DFT results

- orthorhombic WPtSi [Pnma, orthorhombic]: MACE-MPA-0 (machine-learned potential) (remark: doubtful: it relaxed to a cell whose proportions differ from the given one's by over 8%) Voigt–Reuss–Hill shear modulus 52.56 GPa, modulus of elasticity (Hill average) 147.3 GPa
- monoclinic Ag3Cu5O4 [Cm, monoclinic]: PBEsol (remark: doubtful: the k-points may have missed a band edge, or a crossing of bands) conduction-band effective mass 0.99 m_0
- trigonal VRuSi [P31m, trigonal]: PBEsol computed bandgap 0.00 eV
- 18H-silicon carbide [P3m1, trigonal], biaxially strained by +1% in the (11-20) plane: PBEsol total energy per atom referenced to zero strain 3.455 meV atom⁻¹, mean biaxial stress (tension positive) 5.344 GPa
- trigonal ordered Al0.5In0.5GaO3 [P-3m1, trigonal], biaxially strained by -1% in the (0001) plane: PBEsol total energy per atom referenced to zero strain 2.833 meV atom⁻¹, mean biaxial stress (tension positive) -4.070 GPa
- tetragonal bismuth ferrite, biaxially strained by -0.8% in the (001) plane: rev-vdW-DF2 largest atomic spin magnetic moment 3.648 μ_B, total energy per atom referenced to zero strain 1.198 meV atom⁻¹, mean biaxial stress (tension positive) -1.708 GPa [observed: unstrained BiFeO3 (rhombohedrally distorted perovskite, R3c): ordered moment = 4.11 μB (single crystal, for Fe)]
- B20 osmium monosilicide, biaxially strained by +2% in the (111) plane, cell otherwise fixed: MACE-MPA-0 (machine-learned potential) (remark: without LO-TO splitting) top zone-centre optical mode 486 cm⁻¹
- monoclinic MnVO2S2 [Pm, monoclinic], P = 8 GPa: PBEsol cell volume per atom 11.9 Å^3/atom
- monoclinic TlTi5S8 [C2/m, monoclinic], biaxially strained by -1.2% in the (001) plane: r2SCAN d_max from S to its first coordination shell 2.519 Å, relative change in the (001) interplanar spacing 1.090 %
- tetragonal ordered Sn0.2Si0.3Ge0.5 [I-4m2, tetragonal], biaxially strained by -2.4% in the (001) plane: rSCAN mean biaxial stress (tension positive) -3.428 GPa
- Pt3Pb2TeS [R3m], +0.75% biaxial strain in the (0001) plane: PET-MAD-S 1.6 (machine-learned potential) cell volume per atom 24.0 Å^3/atom
- trigonal Pb2HgSe3 [P-3m1, trigonal], P = 3 GPa: PBE relative change in volume ΔV/V0 -5.179 %
- trigonal HfSnS4 [P3m1, trigonal]: LDA conduction-band effective mass 0.49 m_0
- cubic IrIn6Si2O8 [Fm-3m, cubic], biaxially strained by -3.6% in the (001) plane: PBE total energy per atom referenced to zero strain 15.21 meV atom⁻¹, mean biaxial stress (tension positive) -4.338 GPa
- trigonal InGa2Bi3 [P3m1, trigonal], biaxially strained by +2.25% in the (10-10) plane: PET-OMAD-S (machine-learned potential) total energy per atom referenced to zero strain 6.329 meV atom⁻¹, mean biaxial stress (tension positive) 1.349 GPa
- trigonal ordered Cd0.5Zn0.5O [P3m1, trigonal]: HSE06 computed min. direct gap 1.449 eV